{"compound": "PdAuSn8", "space_group": "C222", "system": "+2% biaxial strain in the (001) plane", "method": "PBEsol", "remark": "doubtful", "strain energy [meV per atom]": 6.209}
{"compound": "SiGe3", "space_group": "P3m1, #156", "system": "-0.75% (0001) biaxial strain", "method": "GFN1-xTB (tight binding)", "strain energy [meV per atom]": 1.310, "average of the two in-plane principal stresses (tension taken as positive) [GPa]": -1.189}
{"compound": "NiIr", "space_group": "Cmmm, #65", "method": "PBEsol", "remark": "without LO-TO splitting", "highest phonon wavenumber at q = 0 (without LO–TO splitting) [cm^-1]": 254}
{"compound": "rutile GeO2", "space_group": "P42/mnm", "method": "r2SCAN", "lowest zone-center optical phonon frequency (negative if imaginary) [cm^-1]": 166.2}
{"compound": "rhombohedral NiF3", "space_group": "R-3c, #167", "method": "LDA", "largest atomic spin magnetic moment [μ_B]": 0.778}
{"compound": "cubic AlLaO3", "method": "TPSS", "average volume per atom [Å^3/atom]": 10.9, "observed": "volume 11.08 Å³/atom (diffraction)"}
{"compound": "SnEuN2", "space_group": "P3m1, #156", "method": "HSE06", "largest atomic spin magnetic moment [μ_B]": 6.348}
{"compound": "Cs2HfI6", "space_group": "Fm-3m", "method": "PBE", "average volume per atom [Å^3/atom]": 48.7, "observed": "volume 43.46 Å³/atom (diffraction)"}
{"compound": "Pb2ScPS6", "space_group": "Fm-3m, #225", "system": "P = 4 GPa", "method": "vdW-DF2", "average DOS within approximately ±0.2 eV of the Fermi level [states/eV per atom]": 0.602}
{"compound": "SnO2", "system": "sheet, +1% uniaxial strain in its plane, at right angles to a shortest lattice vector", "method": "HSE06", "theoretical direct band gap [eV]": 4.940}
{"compound": "Cu5Au3Sb8", "space_group": "P-3m1, #164", "system": "+1% (0001) biaxial strain", "method": "MACE-MPA-0 (machine-learned potential)", "average volume per atom [Å^3/atom]": 21.9}
{"compound": "AlGa3P4", "space_group": "R3m, #160", "system": "[1-100]–[11-20] shear strain: +2.25%", "method": "PBEsol", "theoretical band-gap energy [eV]": 1.30}
{"compound": "AuSrAs", "space_group": "P63/mmc, #194", "system": "+3% (10-10) biaxial strain", "method": "RPBE", "strain energy [meV per atom]": 12.56, "average of the two in-plane principal stresses (tension taken as positive) [GPa]": 2.451}
{"compound": "SnGeSe2", "system": "2D sheet", "method": "LDA", "ionisation energy [eV]": 5.03}
{"compound": "NbScH2", "space_group": "Pmmm, #47", "method": "r2SCAN", "average DOS within approximately ±0.2 eV of the Fermi level [states/eV per atom]": 0.384}
{"compound": "Sc3SnC", "space_group": "Pm-3m", "method": "PBE", "K_0 [GPa]": 102}
{"compound": "AgLi2SbBr6", "space_group": "Fm-3m, #225", "method": "SevenNet-l3i5 (machine-learned potential)", "formation energy from the elements [eV/atom]": -0.74}
{"compound": "Al2Sc3YN6", "space_group": "C2, #5", "system": "+2% (001) biaxial strain", "method": "MACE-MPA-0 (machine-learned potential)", "average volume per atom [Å^3/atom]": 11.4}
{"compound": "Ge3Sn2SiN8", "space_group": "Pm, #6", "method": "PBEsol+D3(BJ)", "remark": "doubtful: it includes the strain energy of another functional's geometry", "formation energy from the elements [eV/atom]": -0.32}
{"compound": "TlIr2Li", "space_group": "P63/mmc, #194", "method": "PBEsol", "average DOS within approximately ±0.2 eV of the Fermi level [states/eV per atom]": 1.047}
{"compound": "Hg6ZrMg", "space_group": "P-6m2, #187", "method": "PET-OMat-S (machine-learned potential)", "formation energy from the elements [eV/atom]": -0.04}
{"compound": "Ta3W3N4", "space_group": "P4mm", "system": "+1.5% uniaxial strain along [001]", "method": "optB88-vdW", "average volume per atom [Å^3/atom]": 11.9}
{"compound": "2H-SnS2", "space_group": "P-3m1", "system": "-1.2% biaxial strain in the (0001) plane", "method": "PBE+D3(BJ)", "lattice strain Δd/d_0 of the (0001) planes [%]": 1.016}
{"compound": "HgZr2N2", "space_group": "P4mm, #99", "method": "PET-OMAD-S (machine-learned potential)", "average volume per atom [Å^3/atom]": 19.0}